DFT results

compound	symmetry	functional	computed minimum direct band gap [eV]	expt.
Li2PtO3 (lithium platinate)	C2/m	HSE	3.811	band gap 2.3 eV (UV-visible reflectance)
potassium lithium indium arsenide (K2LiInAs2)	Cmce	HSE	1.362	-